Formula  Space group  Case  lab value  Functional  Result
w-BN  P63mc  -  BN (hexagonal (h-BN), P63/mmc): smallest direct gap = 6.4 eV (film, 300 K, photocurrent spectroscopy)  GW (G0W0@PBEsol)  computed lowest direct band-gap energy E_dir 10.16 eV
CoVSi  F-43m  -  -  PBE  average electron effective mass 0.34 m0
ZnSiN2  R3m  at 5 GPa  -  PBEsol  average volume per atom 10.2 Å3/atom
Ca3GeS  Pm-3m  -  -  MACE-MPA-0 (machine-learned potential)  average volume per atom 28.5 Å3/atom
Cu3Se2  Cmm2  -  -  SCAN  density of states within about 0.2 eV of the Fermi energy 0.837 states/eV per atom
ZnLi2  I4/mmm  -  -  PBEsol  density of states within about 0.2 eV of the Fermi energy 0.390 states/eV per atom; mean carrier speed at the Fermi energy 7.805 10⁵ m/s
Ba2SiVS6  P-3m1  -  -  LDA  density of states within about 0.2 eV of the Fermi energy 0.398 states/eV per atom
wurtzite GaN  P63mc  -1% uniaxial strain along [1-100]  unstrained GaN (P63mc): band gap = 3.4 eV (bulk)  PBE0@PBE  computed lowest direct band-gap energy E_dir 3.850 eV
CoZrGe2Si2  C2  -  -  r2SCAN+rVV10  average volume per atom 15.2 Å3/atom
ordered NbMoS0.5Se3.5  P3m1  (0001)-plane biaxial strain: +0.5%  -  GFN1-xTB (tight binding)  average volume per atom 18.6 Å3/atom
Tl4Pt  Im-3m  at p = 2 GPa  -  r2SCAN  computed energy band gap 0.00 eV
Ni3Sb2PBr  C2  -  -  PBEsol  density of states within about 0.4 eV of the Fermi energy 0.524 states/eV per atom